DFT results

[r²SCAN+D3(BJ)] Mg4Te2I3Br (space group Cm): bulk modulus K = 23 GPa
[PET-MAD-S 1.6 (machine-learned potential)] TaMoCN (space group P3m1), P3m1 order with 19% unlike pairs: bulk modulus K = 286 GPa
[MACE-MPA-0 (machine-learned potential)] BaCuTeO6 (space group P-31m): bulk modulus K = 49 GPa
[MACE-MPA-0 (machine-learned potential)] Cs2NaTa3O9 (space group P-3m1): bulk modulus K = 174 GPa
[DFT (PBEsol)] Ba3Zn2Pb2Si2 (space group Cm): bulk modulus K = 42 GPa
[PET-OMat-S+D3(BJ) (machine-learned potential)] Al2TeS4 (space group C2/m), keeping the In2TeS4 lattice: bulk modulus K = 7 GPa
[MEAM (force field)] CoFe7 (space group Fm-3m): bulk modulus K = 187 GPa
[r2SCAN meta-GGA] CrMn3 (space group Pm-3m): bulk modulus K = 298 GPa
[vdW-DF2] fluorite-type SnO2 (space group Fm-3m): bulk modulus K = 158 GPa [experiment: SnO2 (P42/mnm): bulk modulus 212.3 GPa (single crystal, 298 K, ultrasonic pulse superposition)]
[PET-MAD-S 1.6 (machine-learned potential)] Ba2Cd2AsSbF2 (space group P4mm), keeping the Ba2Zn2AsSbF2 lattice: bulk modulus K = 64 GPa
[r2SCAN meta-GGA] CaAu4Bi4 (space group I4/m): bulk modulus K = 47 GPa
[PET-MAD-S 1.6 (machine-learned potential)] CsHgAlF6 (space group P312): bulk modulus K = 34 GPa